DFT results

When rock-salt NbN is calculated with r2SCAN meta-GGA, the bulk elastic modulus is 326 GPa. In experiments on NbN (Fm-3m), the bulk modulus is 292 GPa (single crystal, from measured single-crystal elastic constants).
When CuHg2GaSe4 in I-42m is calculated with r2SCAN+rVV10, the bulk elastic modulus is 61 GPa.
When AgZnInSe3 in Cm is calculated with r2SCAN meta-GGA, the bulk elastic modulus is 55 GPa.
We ran r2SCAN meta-GGA on Cu2BeGeSe4 in I-4 and found that its bulk elastic modulus is 72 GPa.
We ran r2SCAN meta-GGA on ZnIn in Cmcm and found that its bulk elastic modulus is 50 GPa.
We ran r2SCAN meta-GGA on MgPtO3 in R3c and found that its bulk elastic modulus is 201 GPa.
We ran r2SCAN+U on MnCuAg2O4 in P2/m, #10 and found that its bulk elastic modulus is 140 GPa.
We ran r2SCAN+U on CuVO7Se2 in P21/c, #14 and found that its bulk elastic modulus is 30 GPa.
When Mo3N2 in R-3m, #166 is calculated with r2SCAN meta-GGA, the bulk elastic modulus is 339 GPa.
When Sc2Te3 in C2/m is calculated with r2SCAN+rVV10, the bulk elastic modulus is 43 GPa.
We ran r2SCAN+rVV10 on BiSbTe3 in P2/m, #10 and found that its bulk elastic modulus is 30 GPa.
When SrIrSnH2 in P63/mmc is calculated with r2SCAN meta-GGA, the bulk elastic modulus is 74 GPa.
When Ta4Tc in I4/m is calculated with r2SCAN meta-GGA, the bulk elastic modulus is 226 GPa.
When ZnGa2TeSe3 in P2/m is calculated with r2SCAN+rVV10, the bulk elastic modulus is 36 GPa.
When ZnNa2O2 in P21/c, #14 is calculated with r2SCAN meta-GGA, the bulk elastic modulus is 68 GPa.
When SrCu3Sn4O12 in Im-3 is calculated with r2SCAN+U+rVV10, the bulk elastic modulus is 204 GPa.
We ran r2SCAN meta-GGA on Y2LiSi2 in P4/mbm, #127 and found that its bulk elastic modulus is 71 GPa.
We ran r2SCAN+U on CuVSbO6 in Pc and found that its bulk elastic modulus is 165 GPa.
When GeF2 in P212121 is calculated with r2SCAN+rVV10, the bulk elastic modulus is 20 GPa.
We ran r2SCAN+U on β′-MoO3 in P21/c, #14 and found that its bulk elastic modulus is 35 GPa.
When Ba2V2O7 in P-1 is calculated with r2SCAN+U, the bulk elastic modulus is 47 GPa.
When Fe8Ga2Sn in C2/m is calculated with r2SCAN meta-GGA, the bulk elastic modulus is 144 GPa.
We ran r2SCAN+U on La2MgMoO6 in P-1 and found that its bulk elastic modulus is 152 GPa.
When FeCa2LiN2 in P42/mnm, #136 is calculated with r2SCAN meta-GGA, the bulk elastic modulus is 77 GPa.